{"compound": "Ba3Sc4O9", "space_group": "R-3m", "method": "r2SCAN", "net magnetization [μ_B/atom]": 0.00}
{"compound": "FeTiTe", "space_group": "F-43m", "system": "(331) surface, spin-restricted", "method": "r²SCAN+rVV10", "remark": "may be polar", "surface formation energy [J/m²]": 2.03}
{"compound": "PdPtCu", "space_group": "I4mm", "method": "r2SCAN", "ρ_calc [g/cm³]": 14.50, "energy relative to competing phases [meV atom⁻¹]": 23, "cohesive energy per atom [eV atom⁻¹]": 4.66, "density of states at the Fermi level [per eV per atom]": 1.15}
{"compound": "PbZr3Si4O16", "space_group": "C222", "method": "r²SCAN+rVV10", "ρ_calc [g/cm³]": 5.32, "energy relative to competing phases [meV atom⁻¹]": 24, "cohesive energy per atom [eV atom⁻¹]": 6.67}
{"compound": "costibite CoSbS", "space_group": "Pmn2_1", "observed": "volume = 17.15 Å³/atom (diffraction)", "method": "r²SCAN+rVV10", "cell volume per atom [Å^3/atom]": 16.8}
{"compound": "Si: the Si(001) surface with 1 N, 1 O and 1 Si added, structure 6b627e", "method": "r2SCAN", "energy referenced to the starting point [eV]": 0.39}
{"compound": "antiperovskite Sc3InN", "system": "(310) surface", "method": "r2SCAN", "surface formation energy [J/m²]": 1.76}
{"compound": "KAcSbH", "space_group": "P4/nmm", "method": "r²SCAN+rVV10", "computed band gap [eV]": 0.00}
{"compound": "AgTaO3", "space_group": "R-3c", "observed": "AgTaO3 (R3c): volume = 12.10 Å³/atom (diffraction)", "method": "r2SCAN", "cell volume per atom [Å^3/atom]": 12.1}
{"compound": "Ca2TiO4", "space_group": "P2_1/c", "method": "r2SCAN", "ρ_calc [g/cm³]": 3.67, "energy relative to competing phases [meV atom⁻¹]": 24, "cohesive energy per atom [eV atom⁻¹]": 6.25}
{"compound": "Co2Al5", "space_group": "P6_3/mmc", "method": "r2SCAN", "net magnetization [μ_B/atom]": 0.00}
{"compound": "half-Heusler TiRuSb", "method": "r2SCAN", "formation enthalpy [eV atom⁻¹]": -0.54}
{"compound": "ThP2", "space_group": "P2_1/m", "method": "r²SCAN+rVV10", "net magnetization [μ_B/atom]": 0.00}
{"compound": "Heusler Cu2ZrAl", "system": "(331) surface", "method": "PBE", "surface formation energy [J/m²]": 1.77}
{"compound": "TlAlTe2", "space_group": "I4/mcm", "method": "HSE06", "computed band gap [eV]": 1.01}
{"compound": "CsH", "space_group": "Pm-3m", "observed": "CsH (Fm-3m): formation enthalpy = -54.2 kJ/mol (at 298 K, from a table of recommended values)", "method": "r²SCAN+rVV10", "formation enthalpy [eV atom⁻¹]": -0.30}